Simulation summary

Task: estimate the DFT-LDA result for InGaO3 (space group P63/mmc) (+0.8% biaxial strain in the (0001) plane).
Answer: electron effective mass 0.20 m₀

Task: estimate the AM05 result for HfMoSi (space group Pnma).
Answer: heat of formation -0.77 eV per atom

Task: estimate the WC result for CoNi2Cu2 (space group I4/mmm) (remark: doubtful: it includes the strain energy of another functional's geometry).
Answer: heat of formation 0.12 eV per atom

Task: estimate the DFT (PBEsol) result for YGaAl2N4 (space group P-42m).
Answer: electron effective mass 0.23 m₀

Q: What does DFT (PBEsol) give for Cs4HfGeCl12 (space group R-3m)?
A: The K0 is 11 GPa.

Q: What does HSE06 hybrid DFT give for YInN2 (space group R-3m) (lattice parameters set to ScInN2 values)?
A: The computed energy gap is 3.21 eV.

Q: What does DFT (PBE) give for SnAl2 (space group Immm) (-0.8% biaxial strain in the (010) plane)?
A: The cell parameter a is 3.051 Å, the unit-cell edge length b is 3.982 Å, the lattice parameter c is 10.15 Å, the density ρ is 4.647 g/cm3, the average nearest-neighbor distance is 2.904 Å and the shortest Al nearest-neighbour distance is 2.831 Å.

Q: What does PET-OMAD-S (machine-learned potential) give for ordered Ga0.5Al0.5N (space group R3m)?
A: The volume per atom is 10.9 A^3/atom.

Task: estimate the PBEsol+D3 result for rock salt AgCl (+0.75% uniaxial deformation along [110]) (remark: doubtful).
Answer: reciprocal of the direction-averaged inverse hole effective mass 0.603 m₀

Task: estimate the PBE+U result for Ba2NiOsO6 (space group P-3m1).
Answer: cell parameter a 5.789 Å and lattice parameter c 14.23 Å
Experimentally, it has a = 5.735, c = 14.076 Å (diffraction).

Q: What does DFT (PBE) give for FeCo2Ni (space group Cmmm) (-1.5% biaxial strain in the (001) plane)?
A: The total magnetic moment per atom is 1.62 Bohr magnetons per atom.

Task: estimate the r2SCAN meta-GGA result for RbSnBr3 (space group Pm-3m) ((111)-plane biaxial strain: +1%).
Answer: reciprocal of the direction-averaged inverse hole effective mass 0.060 m₀, strain energy Es 0.533 meV atom⁻¹ and avg. in-plane stress (+ = tension) 0.220 GPa

Task: estimate the DFT (PBE) result for In2GeSiO7 (space group Cm).
Answer: electron effective mass 0.30 m₀

Task: estimate the DFT (PBEsol) result for MgZn5O6 (space group R3) (+3% biaxial strain in the (10-10) plane).
Answer: reciprocal of the direction-averaged inverse hole effective mass 0.527 m₀, strain energy Es 12.43 meV atom⁻¹ and avg. in-plane stress (+ = tension) 5.905 GPa

Task: estimate the PBEsol+D3(BJ) result for AlN (space group Fm-3m) ((001)-plane biaxial strain: -3%).
Answer: strain energy Es 29.27 meV atom⁻¹ and avg. in-plane stress (+ = tension) -19.96 GPa

Q: What does HSE06@PBE give for ordered In0.1Ga0.1Al0.8As (space group Cm) ((100)-plane biaxial strain: +1%)?
A: The computed smallest valence-to-conduction band gap at the same k-point is 1.790 eV.